At the r²SCAN+rVV10 level, B1 caesium hydride shows an E_f of -0.3 eV atom⁻¹. As measured, it has a formation enthalpy of -54.2 kJ/mol (at 298 K, from a table of recommended values).
At the r²SCAN-L level, Rh2Si [Pnma] shows an E_f of -0.6 eV atom⁻¹.